Sr2HfTiO6 in P4/mmm, #123, +1% uniaxial strain along [100], other dimensions held by DFT (PBEsol) => strain energy 1.138 meV atom⁻¹, uniaxial stress σ (positive in tension) 3.110 GPa
vanadium dihydride in I4/mmm, #139, on the lattice of CrH2 by PET-OMat-S (machine-learned potential) => max. Γ phonon freq. (computed cell) 1465 cm⁻¹
CoPdGeSi in Pm by PET-OMat-S (machine-learned potential) => formation energy from the elements -0.42 eV/atom
hafnium titanate in P4/nbm, #125, started as P4/nbm by GW (G0W0 from PBE) => calculated bandgap energy 4.81 eV [observed: HfTiO4 (orthorhombic, Pbcn): optical gap 3.42 eV (film, annealed, indirect allowed transition, XPS Hf:Ti 0.38:0.62, optical absorption)]
cubic CaTiO3 in Pm-3m by AM05 (remark: without LO-TO splitting) => highest Γ-point phonon frequency 577 cm⁻¹
WC-type tantalum carbide by r2SCAN meta-GGA => lowest q = 0 optical phonon frequency ν_opt (minus sign if imaginary) 484.8 cm⁻¹
Pt2Ni2GeSi3 in Pm by MS2 => DOS near E_F (about ±0.2 eV) 0.304 states/eV per atom
VW2CN2 in P3m1 by PET-OMat-S (machine-learned potential) => C44 163.8 GPa, Voigt-Reuss-Hill Poisson ratio ν_VRH 0.254, longitudinal wave velocity of the polycrystalline aggregate 6.918 km/s, transverse wave speed c_T in a polycrystalline solid 3.974 km/s, elastic Debye temperature θ_D 610.7 K
tantalum nitride in P63mc, #186 by DFT (PBEsol) => incompressibility 266 GPa [observed: TaN (P-6m2): bulk modulus 369 GPa (powder, synchrotron XRD in a diamond anvil cell to 41 GPa)]
Co3NiSi8 in R-3m, #166, -2% uniaxial strain along [1-100] by DFT (PBE) => DOS near E_F (about ±0.4 eV) 0.274 states/eV per atom, strain energy 3.252 meV atom⁻¹, uniaxial stress σ (positive in tension) -3.996 GPa
D03 Mn3Ge by AM05 (remark: doubtful) => volume per atom 11.4 Å³ per atom
Sc2Ge2Te5 in P-3m1, #164, -3.6% uniaxial strain along [0001], other dimensions held by rev-vdW-DF2 (remark: doubtful) => conduction-band effective mass 0.42 mₑ